Computed values

- ZrNbSn2Sb2 (space group P4mm), on the lattice of ZrNbGe2Sb2: r2SCAN+SOC theoretical band gap 0.00 eV
- SnGe<sub>3</sub>Si<sub>6</sub> (space group #119): vdW-DF2 volume 24.2 Å³/atom
- Co<sub>4</sub>HfNbSi<sub>4</sub> (space group #65), in the unit cell of Co<sub>4</sub>HfZrSi<sub>4</sub>: r2SCAN density of states within about 0.2 eV of the Fermi level 0.463 states/eV per atom
- MgLaAgGe<sub>2</sub> (space group #22): PBEsol volume 20.9 Å³/atom
- anatase hafnium dioxide (space group #141), uniaxial strain ε = +2% along [001]: r2SCAN mean transverse strain -0.615 %
- Co<sub>2</sub>Fe<sub>3</sub> (space group #12), biaxial ε<sub>∥</sub> = +2.4%, (001) plane: PET-OMat-S (machine-learned potential) volume 11.8 Å³/atom
- ZrNbCSi (space group P-3m1): HSE06 density of states within about 0.2 eV of the Fermi level 0.290 states/eV per atom
- dipotassium diselenide (space group #71): r2SCAN energy of formation -1.09 eV/atom
- YVO4 (space group I41/amd): r2SCAN volume 13.3 Å³/atom; vs experiment: volume 13.28 Å³/atom (diffraction)
- KNaLiVSe<sub>4</sub> (space group #82): WC energy of formation -0.92 eV/atom
- Ge<sub>3</sub>Se<sub>5</sub>O (space group #1): LDA (remark: doubtful: it includes the strain energy of another functional's geometry) energy of mixing from GeO2 and GeSe2 in the P3121 structure 39.68 meV/atom
- RuCoAl (space group #63), biaxial ε<sub>∥</sub> = +1.6%, (001) plane: PBEsol density of states within about 0.2 eV of the Fermi level 0.904 states/eV per atom, spin polarisation near the Fermi level -19.18 %, largest spin moment on one atom 1.613 μB, energy relative to the unstrained cell 7.734 meV/atom, mean in-plane stress, positive in tension 5.966 GPa